First-principles data

DFT (PBEsol) gives MnAl2 (P4/mmm) (on the lattice of MnGa2) a density of states within about 0.2 eV of the Fermi energy of 0.669 states/eV per atom, an average electron speed at the Fermi level of 3.242 10⁵ m/s, a spin polarization near the Fermi level of 12.36 % and a largest on-site spin moment of 1.252 μB.
HSE06 hybrid DFT predicts that orthorhombic B3As2Sb (No. 44) has a theoretical smallest direct gap of 2.047 eV.
DFT (PBEsol) predicts that tetragonal CaInAlSe4 (No. 82) has a theoretical band gap Eg of 2.34 eV.
r2SCAN meta-GGA predicts that tetragonal ZrIr2Fe (No. 123) (remark: doubtful: it relaxed to a cell whose proportions differ from the given one's by over 8%) has a net spin moment of 0.91 Bohr magnetons per atom.
r2SCAN meta-GGA predicts that orthorhombic Ti2Rh4SiGe (No. 65) (biaxial ε∥ = -0.75%, (001) plane) has a softest optical mode frequency at q = 0 (negative if unstable) of 18.77 cm⁻¹.
In experiments on SnSe2 (P-3m1), the volume is 25.74 Å³/atom (diffraction). r2SCAN+D3(BJ) gives 1T-tin diselenide (No. 164) an atomic volume of 26.3 Å³/atom.
PBEsol0+SOC gives monoclinic MgCd2SeTe2 (No. 5) an atomic volume of 27.9 Å³/atom.
MS1 predicts that TiCoAl (I4mm) (-1% uniaxial strain along [001]) has an atomic volume of 13.4 Å³/atom.
r2SCAN meta-GGA predicts that L12 Fe3Pt (biaxial ε∥ = +1.5%, (111) plane) (remark: without LO-TO splitting) has a maximum zone-center phonon frequency (no LO-TO splitting) of 288 cm⁻¹.
DFT (PBEsol) predicts that hexagonal molybdenum phosphide (biaxial ε∥ = +2%, (11-20) plane) has a softest optical mode frequency at q = 0 (negative if unstable) of 387.4 cm⁻¹, a λe-ph of 0.288 and a mean free path of electrons at 300 K of 10.06 nm.
r2SCAN meta-GGA predicts that HfSi2GeO8 (Cmm2) (remark: without LO-TO splitting) has a maximum zone-center phonon frequency (no LO-TO splitting) of 908 cm⁻¹.
SCAN predicts that tetragonal SrPtAs (No. 109) has a density of states within about 0.2 eV of the Fermi energy of 0.388 states/eV per atom and an energy difference ΔE with respect to the P63/mmc phase of 6.39 meV per atom.